C4H10N2O10Zn (C2/c): calculated and measured properties

Volume. Calculations give 8.73 Å³/atom with r2SCAN+rVV10. Measurements give 8.90 Å³/atom (293 K, diffraction).